Computed values

With DFT-r2SCAN, we obtain for SrCuAsF (space group No. 129) a lattice constant a of 4.101 Å, a lattice constant c of 8.625 Å, a density of 5.612 g/cm³ and a mean distance to the nearest neighbour of 2.456 Å.
Calculations on BaSrNi2Rh4In8 (space group No. 10) with DFT-HSE06 yield a volume of 21.8 Å³/atom.
With DFT-r2SCAN, we obtain for Hf3Zr3CoSb2 (space group P-62m) a volume of 20.8 Å³/atom.
Calculations on TiNbC (space group No. 164) (ordered, space group P-3m1, 25% unlike pairs) with HISS (remark: doubtful: it includes the strain energy of another functional's geometry) yield an energy relative to the P-3m1 order with 12% unlike pairs of 23.15 meV/atom.
With DFT-HSE06, we obtain for germanium diselenide (space group No. 122) (biaxially strained by -1.5% in the (110) plane) a lattice constant a of 6.012 Å, a lattice constant c of 9.375 Å, a density of 4.522 g/cm³, a mean distance to the nearest neighbour of 2.365 Å, a shortest distance from Ge to its first shell of neighbours of 2.365 Å and a longest distance from Ge to its first shell of neighbours of 2.367 Å. In the lab, unstrained GeSe2 (I-42d) shows a = 5.731, c = 9.691 Å (powder X-ray diffraction). In the lab, unstrained GeSe2 (amorphous) shows a density of 4.16 g/cm³ (293 K).
Calculations on Eu2Zn2SiGe (space group P-6m2) with PET-OMat-S (machine-learned potential) yield a formation energy of -0.55 eV/atom.
With DFT-PBEsol, we obtain for InYAl2N4 (space group P3m1) (-3% biaxial strain in the (0001) plane) (remark: doubtful) a mean electronic relative permittivity of 6.418 and a long-wavelength refractive index (mean over directions) of 2.533.
With MACE-MPA-0 (machine-learned potential), we obtain for Ru7Ni (space group No. 47) a volume of 13.7 Å³/atom.